{"compound": "Mn2RuC6As6", "space_group": "P-31m", "method": "PBEsol", "G_Hill [GPa]": 4.47, "Young's modulus (Voigt–Reuss–Hill average) [GPa]": 12.55, "C11 [GPa]": 37.71, "C12 [GPa]": 23.88, "C13 [GPa]": 15.36, "C33 [GPa]": 23.25}
{"compound": "MgWRh2", "space_group": "P4/mmm", "system": "+1.5% biaxial strain in the (100) plane", "method": "r²SCAN", "remark": "without LO-TO splitting", "maximum zone-center phonon frequency (no LO-TO splitting) [cm⁻¹]": 272}
{"compound": "Nb2TiSnS8", "space_group": "P-1", "method": "HSE06+D3(BJ)", "V/N [Å^3/atom]": 19.3}
{"compound": "NaScH4", "space_group": "Cmcm", "method": "HSE06", "CBM effective mass [m_e]": 1.10}
{"compound": "Ga3AlN2P2", "space_group": "R3m", "method": "HSE06", "V/N [Å^3/atom]": 15.6}
{"compound": "InGa3N4", "space_group": "R3m", "system": "+1.5% shear strain between [1-100] and [11-20]", "method": "r2SCAN+D4", "calculated band gap [eV]": 0.93, "measured": "In0.25Ga0.75N (alloy, wurtzite, P63mc): band gap 2.71 eV (film, spectroscopic ellipsometry)"}
{"compound": "CsCdTlCl6", "space_group": "P312", "method": "MS-PBEl", "formation energy per atom [eV atom⁻¹]": -1.13}
{"compound": "wurtzite ZnO", "space_group": "P63mc", "system": "+2.4% biaxial strain in the (10-10) plane", "method": "HSE06", "frequency of the lowest Γ-point optical mode (negative values denote imaginary frequencies) [cm⁻¹]": 97.92}
{"compound": "Ba2Zn4AlGaPb2", "space_group": "Amm2", "method": "r2SCAN+rVV10", "V/N [Å^3/atom]": 24.3}
{"compound": "Ag7Sn", "space_group": "Fm-3m", "system": "+1.5% biaxial strain in the (111) plane", "method": "r²SCAN", "calculated band gap [eV]": 0.00}
{"compound": "BaNiO2", "space_group": "Cmcm", "system": "+2.4% shear strain between [001] and [010]", "method": "PBEsol", "remark": "without LO-TO splitting", "maximum zone-center phonon frequency (no LO-TO splitting) [cm⁻¹]": 597}
{"compound": "Zr3Ti3MgSe2", "space_group": "P-62m", "method": "r²SCAN", "density of states within about 0.2 eV of the Fermi energy [states/eV per atom]": 0.401}
{"compound": "BaPd2Sn2", "space_group": "C2/m", "method": "MACE-MPA-0 (machine-learned potential)", "bulk modulus B [GPa]": 51}
{"compound": "sphalerite-type cadmium telluride", "system": "sheared by +3.38% between the [001] and [110] axes", "method": "PBEsol", "calculated minimum direct energy gap [eV]": 0.562, "measured": "unstrained CdTe (cubic, F-43m): band gap 1.45 eV"}
{"compound": "HfMoSi4C6", "space_group": "Pmm2", "method": "PBEsol", "density of states within about 0.4 eV of the Fermi energy [states/eV per atom]": 0.182, "G_Hill [GPa]": 72.91, "Young's modulus (Voigt–Reuss–Hill average) [GPa]": 196.1, "ν_H": 0.344, "longitudinal sound speed in the polycrystalline material [km s⁻¹]": 7.469, "transverse acoustic velocity v_T in polycrystalline form [km s⁻¹]": 3.639}
{"compound": "β1-Cu3Al", "system": "under biaxial strain of +2% in the (111) plane", "method": "EAM (force field)", "remark": "without LO-TO splitting", "maximum zone-center phonon frequency (no LO-TO splitting) [cm⁻¹]": 272}
{"compound": "Pt2Cu3Al3", "space_group": "P-62m", "method": "PBEsol", "frequency of the lowest Γ-point optical mode (negative values denote imaginary frequencies) [cm⁻¹]": 76.57, "phonon contribution to the basal-plane electrical resistivity at 300 K [μΩ-cm]": 10.73, "c-axis ρ_e-ph at 300 K [μΩ-cm]": 13.70, "e-ph coupling constant": 0.316, "electron mean free path λ (300 K) [nm]": 13.30}
{"compound": "Rb2AuI", "space_group": "Cmcm", "method": "WC", "remark": "without LO-TO splitting", "maximum zone-center phonon frequency (no LO-TO splitting) [cm⁻¹]": 104}
{"compound": "Ta6AlSn", "space_group": "Pm-3", "system": "in the Ta6AlGe lattice", "method": "r²SCAN", "average nearest-neighbour interatomic distance [angstrom]": 2.627, "average Sn-site bond length (12 nearest neighbors) [angstrom]": 2.895}
{"compound": "silicon dioxide", "space_group": "C2", "system": "under biaxial strain of -0.8% in the (010) plane", "method": "evGW0@r2SCAN", "calculated band gap [eV]": 9.22, "measured": "unstrained SiO2 (amorphous, fused silica): band gap 9.0 eV (298 K)"}
{"compound": "Na2K3Br5", "space_group": "C2/m", "system": "in the Na2Tl3Br5 lattice", "method": "evGW0@r2SCAN", "calculated minimum direct energy gap [eV]": 7.162}
{"compound": "Cu2InAlS4", "space_group": "I-42m", "system": "in the Cu2GaAlS4 lattice", "method": "GW (G0W0 from r2SCAN)", "calculated minimum direct energy gap [eV]": 1.605}
{"compound": "InScSeTe2", "space_group": "R-3m", "method": "SevenNet-l3i5 (machine-learned potential)", "remark": "doubtful: it includes the strain energy of another functional's geometry", "formation energy per atom [eV atom⁻¹]": -0.82}
{"compound": "Cd2Zn4S5Se", "space_group": "R3m", "method": "PET-OMAD-S (machine-learned potential)", "formation energy per atom [eV atom⁻¹]": -0.72}